{"compound": "rock salt tantalum carbide", "space_group": "Fm-3m", "system": "at 4 GPa", "method": "PBE", "calculated bandgap energy [eV]": 0.0}
{"compound": "zinc blende gallium arsenide", "system": "-1.5% [110] uniaxial strain", "experiment": "unstrained GaAs (sphalerite, F-43m): band gap = 1.43 eV (at Γ)", "method": "PBE0@PBE", "calculated bandgap energy [eV]": 1.9}
{"compound": "ordered ZnSe0.25Te0.75", "space_group": "P-4m2", "method": "PBEsol0", "calculated bandgap energy [eV]": 2.5}
{"compound": "Ge2Si", "space_group": "I41/amd", "method": "WC", "calculated bandgap energy [eV]": 0.4}
{"compound": "Al2GaAs3", "space_group": "I-4m2", "method": "HSE06@PBE", "calculated bandgap energy [eV]": 2.0}
{"compound": "rock salt potassium iodide", "system": "fixed RbI cell", "experiment": "unstrained KI (rocksalt, Fm-3m): band gap = 6.2 eV", "method": "PBE0@PBE", "calculated bandgap energy [eV]": 5.4}
{"compound": "GaIn2P3", "space_group": "I-4m2", "system": "fixed In2AlP3 cell", "method": "PBE+D3", "calculated bandgap energy [eV]": 0.7}
{"compound": "TiSi2C3", "space_group": "P3m1", "system": "-1.5% (0001) biaxial strain", "method": "HSE06", "calculated bandgap energy [eV]": 1.9}
{"compound": "InAlN2", "space_group": "P3m1", "system": "+1.6% biaxial strain in the (0001) plane, other dimensions held", "experiment": "Al0.5In0.5N (alloy, wurtzite, P63mc): optical gap = 2.56 eV (film, sputtered on sapphire, degenerate n-type 10^20-10^21 cm-3, Burstein-Moss shifted)", "method": "PBEsol", "calculated bandgap energy [eV]": 0.9}
{"compound": "OsNb3", "space_group": "Pm-3n", "system": "fixed Mo3Os cell", "experiment": "unstrained OsNb3 (A15, Pm-3n): band gap = 0 eV (a metal, no gap)", "method": "PBEsol", "calculated bandgap energy [eV]": 0.0}
{"compound": "HfSiC2", "space_group": "P3m1", "method": "HSE06@PBE", "calculated bandgap energy [eV]": 1.9}
{"compound": "half-Heusler RuTaSb", "method": "HSE06", "calculated bandgap energy [eV]": 1.3}